Calculated properties

Formula	Symmetry	Theory	Result	observed
Zr3Ru2Zn	P4/mmm	DFT-r2SCAN	bare intraband plasma frequency ħω_p 2.90 eV; minimum unscreened plasma energy over polarizations 2.44 eV; lowest volume plasmon energy Ep 14.69 eV; total solar absorptance of an opaque surface 43 %; visible light transmittance of a 10 nm film 20 %; width of the hyperbolic region 0.00 eV	-
Mg4MoRh5	P4/mmm	DFT-r2SCAN	bare intraband plasma frequency ħω_p 5.34 eV; minimum unscreened plasma energy over polarizations 3.87 eV; lowest volume plasmon energy Ep 14.19 eV; −ε1/ε2 at 633 nm 0.29; total solar absorptance of an opaque surface 35 %; visible light transmittance of a 10 nm film 25 %	-
L12 TiCo3	-	DFT-r2SCAN	bare intraband plasma frequency ħω_p 4.65 eV; lowest volume plasmon energy Ep 13.46 eV; total solar absorptance of an opaque surface 39 %; visible light transmittance of a 10 nm film 9 %; average interband ε₂ between 800 and 2500 nm 28	-
CaTi2Ir2	I4/mmm	DFT-r2SCAN	bare intraband plasma frequency ħω_p 3.43 eV; minimum unscreened plasma energy over polarizations 3.24 eV; lowest volume plasmon energy Ep 10.95 eV; total solar absorptance of an opaque surface 51 %; visible light transmittance of a 10 nm film 31 %; width of the hyperbolic region 0.00 eV	-
ScTi3N4	Cmmm	DFT-r2SCAN	bare intraband plasma frequency ħω_p 6.09 eV; minimum unscreened plasma energy over polarizations 6.02 eV; lowest volume plasmon energy Ep 12.67 eV; −ε1/ε2 at 633 nm 2.3; total solar absorptance of an opaque surface 32 %; visible light transmittance of a 10 nm film 77 %	Ti0.75Sc0.25N (alloy, Fm-3m): plasma energy 6.7 eV (film, spectroscopic ellipsometry)
Fe4Co3	R-3m	DFT-r2SCAN	bare intraband plasma frequency ħω_p 6.70 eV; minimum unscreened plasma energy over polarizations 6.52 eV; lowest volume plasmon energy Ep 8.90 eV; total solar absorptance of an opaque surface 37 %; visible light transmittance of a 10 nm film 25 %; width of the hyperbolic region 0.00 eV	-
Sc7Ir2Se2	Imm2	DFT-r2SCAN	bare intraband plasma frequency ħω_p 1.38 eV; minimum unscreened plasma energy over polarizations 0.66 eV; lowest volume plasmon energy Ep 15.82 eV; total solar absorptance of an opaque surface 52 %; visible light transmittance of a 10 nm film 40 %; width of the hyperbolic region 0.00 eV	-
Nb2VSi6	C222	DFT-r2SCAN	bare intraband plasma frequency ħω_p 3.16 eV; minimum unscreened plasma energy over polarizations 2.77 eV; lowest volume plasmon energy Ep 20.57 eV; total solar absorptance of an opaque surface 50 %; visible light transmittance of a 10 nm film 17 %; width of the hyperbolic region 0.00 eV	-
Sr5Al9	R-3m	DFT-r2SCAN	bare intraband plasma frequency ħω_p 3.16 eV; minimum unscreened plasma energy over polarizations 1.51 eV; lowest volume plasmon energy Ep 12.04 eV; total solar absorptance of an opaque surface 41 %; visible light transmittance of a 10 nm film 21 %; width of the hyperbolic region 0.08 eV	-
YScAs2	P4/mmm	DFT-r2SCAN	bare intraband plasma frequency ħω_p 2.03 eV; minimum unscreened plasma energy over polarizations 1.98 eV; lowest volume plasmon energy Ep 16.71 eV; total solar absorptance of an opaque surface 60 %; visible light transmittance of a 10 nm film 34 %; width of the hyperbolic region 0.00 eV	-
UIr2Si2	I4/mmm	DFT-r2SCAN	bare intraband plasma frequency ħω_p 2.49 eV; minimum unscreened plasma energy over polarizations 1.50 eV; lowest volume plasmon energy Ep 18.70 eV; total solar absorptance of an opaque surface 47 %; visible light transmittance of a 10 nm film 23 %; width of the hyperbolic region 0.00 eV	-
YSb4Te7	P-3m1	r²SCAN+rVV10	bare intraband plasma frequency ħω_p 2.24 eV; minimum unscreened plasma energy over polarizations 1.35 eV; lowest volume plasmon energy Ep 16.24 eV; total solar absorptance of an opaque surface 45 %; visible light transmittance of a 10 nm film 12 %; width of the hyperbolic region 0.00 eV	-
LaSnGe	Cmcm	DFT-r2SCAN	bare intraband plasma frequency ħω_p 4.64 eV; minimum unscreened plasma energy over polarizations 2.71 eV; lowest volume plasmon energy Ep 13.29 eV; −ε1/ε2 at 633 nm 0.38; total solar absorptance of an opaque surface 38 %; visible light transmittance of a 10 nm film 30 %	-
Cu6GaGe	Pmm2	DFT-r2SCAN	bare intraband plasma frequency ħω_p 7.39 eV; minimum unscreened plasma energy over polarizations 6.81 eV; lowest volume plasmon energy Ep 15.32 eV; −ε1/ε2 at 633 nm 1.1; total solar absorptance of an opaque surface 26 %; visible light transmittance of a 10 nm film 41 %	-
Sr2RhGa6	P-3m1	DFT-r2SCAN	bare intraband plasma frequency ħω_p 4.06 eV; minimum unscreened plasma energy over polarizations 4.01 eV; lowest volume plasmon energy Ep 13.10 eV; −ε1/ε2 at 633 nm 0.66; total solar absorptance of an opaque surface 33 %; visible light transmittance of a 10 nm film 26 %	-
Np3Se4	I-43d	DFT-r2SCAN	bare intraband plasma frequency ħω_p 1.08 eV; lowest volume plasmon energy Ep 16.48 eV; total solar absorptance of an opaque surface 70 %; visible light transmittance of a 10 nm film 57 %; average interband ε₂ between 800 and 2500 nm 7.9	-